Calculated properties

rhombohedral AsBr4Li in R-3m, #166 by vdW-DF-C09 (remark: without LO-TO splitting) => ω_max(Γ) 272 cm^-1
ZB InP, -1% [110] uniaxial strain by GFN1-xTB (tight binding) (remark: without LO-TO splitting) => ω_max(Γ) 335 cm^-1; vs observed: unstrained InP (zinc blende, F-43m): highest zone-centre phonon 302 cm⁻¹ (confocal micro-Raman)